Calculated properties

With HSE06@PBE, we obtain for LaAgO$_2$ (space group R$\bar{3}$m, no. 166) (uniaxial strain ∥ [0001]: -2%) a calculated band gap E$_g$ of 4.18 eV.
With HSE06@PBE, we obtain for Mo$_3$WS$_8$ (space group Pmm2, no. 25) (+1.6% biaxial strain parallel to (010), zero out-of-plane strain) a calculated band gap E$_g$ of 1.23 eV.
With PBE, we obtain for B32 LiGa a calculated band gap E$_g$ of 0.00 eV.
With revPBE, we obtain for AgInSn (space group Cm, no. 8) a calculated band gap E$_g$ of 0.00 eV.
Experimentally, SiO2 (phase not stated) has a band gap of 9.0 eV (300 K). With PBEsol, we obtain for SiO$_2$ (space group P6$_3$22, no. 182) a calculated band gap E$_g$ of 5.53 eV.
Calculations on BaFe$_2$HfO$_6$ (space group R3, no. 146) with r2SCAN yield a calculated band gap E$_g$ of 1.65 eV.
Calculations on GeSi$_2$C$_2$ (space group Imm2, no. 44) with r2SCAN+rVV10 yield a calculated band gap E$_g$ of 0.00 eV.
With HSE06@PBE, we obtain for Li$_4$AsH (space group I4$_1$/a, no. 88) a calculated band gap E$_g$ of 1.57 eV.
In the lab, Sb2O3 (phase not stated) at ambient pressure shows a band gap of 4.2 eV. With PBE0@PBE, we obtain for Sb$_2$O$_3$ (space group P$\bar{3}$m1, no. 164) (pressure: 3 GPa) a calculated band gap E$_g$ of 1.84 eV.
In experiments on CoSb3 (Im-3), the band gap is 0.23 eV (skutterudite). With optB86b-vdW, we obtain for skutterudite CoSb$_3$ a calculated band gap E$_g$ of 0.23 eV.
With PBE, we obtain for Ti$_2$HfCN$_2$ (space group Immm, no. 71) (pressure: 4 GPa) a calculated band gap E$_g$ of 0.00 eV.
Calculations on CdZn$_2$SeTe$_2$ (space group P3m1, no. 156) with PBEsol (remark: doubtful: the gap is so narrow that the bands may be crossed or inverted) yield a calculated band gap E$_g$ of 0.14 eV.
With WC, we obtain for ZrWGe2 (space group Immm, no. 71) (in the ZrTaGe2 lattice) a calculated band gap E$_g$ of 0.00 eV.
As measured, GaP (F-43m) has a band gap of 2.2 eV (p-type). With HSE06@PBE, we obtain for GaP (space group R$\bar{3}$m, no. 166) a calculated band gap E$_g$ of 1.47 eV.
Calculations on MgHfTiO5 (space group Amm2) (-3.6% uniaxial strain along [001]) with vdW-DF yield a calculated band gap E$_g$ of 3.14 eV.
Calculations on Ga$_2$SeS (space group P$\bar{3}$m1, no. 164) with HSE06+D3(BJ)-ATM yield a calculated band gap E$_g$ of 2.03 eV.
When AlN (F-43m) is measured, the band gap is 5.4 eV (zincblende, 0 K). Calculations on AlN (space group F-43m) with PBE0 yield a calculated band gap E$_g$ of 5.31 eV.
In the lab, unstrained KSrCO3F (P-6m2) shows an optical gap of 6.36 eV (single crystal, UV transmission cut-off wavelength). With PBE, we obtain for KSrCO3F (space group P-6m2) (+1% biaxial strain in the (11-20) plane) a calculated band gap E$_g$ of 4.03 eV.
Experimentally, FeGaO3 (Pna21) has a band gap of 2.7 eV (approximate value, photocatalyst powder). Calculations on FeGaO$_3$ (space group R32, no. 155) with PBEsol (remark: not the ground state) yield a calculated band gap E$_g$ of 0.00 eV.
With PBEsol, we obtain for Y$_2$GeSiO$_7$ (space group C2/m, no. 12) (uniaxial strain ∥ [100]: -2%) a calculated band gap E$_g$ of 4.40 eV.
As measured, CaCl2 (Pnnm) has a band gap of 10.5 eV (single crystal, XPS and quantum yield). Calculations on hydrophilite (CaCl$_2$) with PBEsol0 (remark: doubtful: the cell may not be fully relaxed) yield a calculated band gap E$_g$ of 7.63 eV.
With PBE+D3, we obtain for AgNO3 (space group R3c) a calculated band gap E$_g$ of 1.58 eV.
Calculations on V2HfTa2C5 (space group Immm) (+1.6% biaxial strain in the (010) plane, other dimensions held) with PBE yield a calculated band gap E$_g$ of 0.00 eV.
With r2SCAN, we obtain for Ru$_4$IrNi$_3$ (space group Fmm2, no. 42) a calculated band gap E$_g$ of 0.00 eV.
Experiment gives Si0.5Ge0.5 (alloy, amorphous) an optical gap of 1.43 eV (film, hydrogenated a-Si,Ge:H, about 50 at.% Ge, magnetron sputtered, Tauc plot). Calculations on SiGe (space group Cm, no. 8) (uniaxial strain ∥ [010]: +2.4%) with HSE06@PBE yield a calculated band gap E$_g$ of 0.83 eV.
Experimentally, unstrained ScN (Fm-3m) has a band gap of 0.9 eV. With PBEsol, we obtain for ScN (space group P6$_3$mc, no. 186) (in the InN lattice) a calculated band gap E$_g$ of 2.76 eV.
With PBE, we obtain for CdZnTe$_2$ (space group P6$_3$mc, no. 186) a calculated band gap E$_g$ of 0.62 eV.
Calculations on LaB$_6$ (space group Pm$\bar{3}$m, no. 221) (pressure: 2.5 GPa) with SCAN yield a calculated band gap E$_g$ of 0.00 eV.
With r2SCAN, we obtain for eta-Cu$_2$In (space group P6$_3$/mmc, no. 194) (pressure: 7.5 GPa) a calculated band gap E$_g$ of 0.00 eV.
Calculations on MgIn$_2$Te$_4$ (space group I$\bar{4}$, no. 82) (in the CdIn$_2$Te$_4$ lattice) with AM05 yield a calculated band gap E$_g$ of 1.16 eV.
Measurements on KTa0.5Nb0.5O3 (alloy) find a band gap of 3.6 eV. Calculations on K$_2$TaNbO$_6$ (space group R3m, no. 160) with PBE yield a calculated band gap E$_g$ of 2.28 eV.
Calculations on tetragonal KNbO$_3$ with GW (G₀W₀@PBE) yield a calculated band gap E$_g$ of 2.79 eV.